Computed values

Q: What does r2SCAN meta-GGA give for ordered Cd$_{0.25}$Hg$_{0.75}$O in Pm$\bar{3}$m?
A: The mean atomic volume is 14.0 Å^3/atom.

Task: estimate the HSE06 hybrid DFT result for BaHfP$_{2}$ in R$\bar{3}$m.
Answer: mean atomic volume 24.5 Å^3/atom

Task: estimate the MACE-MPA-0 (machine-learned potential) result for keutschite (AgCu$_{2}$AsS$_{4}$).
Answer: mean atomic volume 19.9 Å^3/atom

Q: What does DFT (PBEsol) give for Sc$_{4}$In$_{3}$N$_{7}$ in R3m?
A: The mean atomic volume is 11.7 Å^3/atom.

Task: estimate the DFT (PBEsol) result for HfRh in Pmma.
Answer: mean atomic volume 16.9 Å^3/atom
In experiments on HfRh (Pm-3m), the volume is 16.80 Å³/atom (diffraction).

Task: estimate the DFT (PBEsol) result for Sc2PdCu in P4/mmm.
Answer: mean atomic volume 17.0 Å^3/atom

Q: What does MS2 give for LiHfRhGe in F-43m?
A: The mean atomic volume is 14.7 Å^3/atom.

Q: What does PET-OMAD-S (machine-learned potential) give for BaMg$_{3}$ in P6$_{3}$/mmc?
A: The mean atomic volume is 31.5 Å^3/atom.

Task: estimate the DFT-LDA result for HfSe in P$\bar{6}$m2.
Answer: mean atomic volume 18.3 Å^3/atom

Q: What does optB86b-vdW give for RuCo$_{2}$Ag in P3m1 (at a pressure of 9 GPa)?
A: The mean atomic volume is 12.5 Å^3/atom.

Q: What does r2SCAN+rVV10 give for SbNS$_{2}$F$_{6}$ in C2/m (at a pressure of 3 GPa)?
A: The mean atomic volume is 14.3 Å^3/atom.

Q: What does r2SCAN meta-GGA give for LaCuSb in P$\bar{6}$m2?
A: The mean atomic volume is 24.9 Å^3/atom.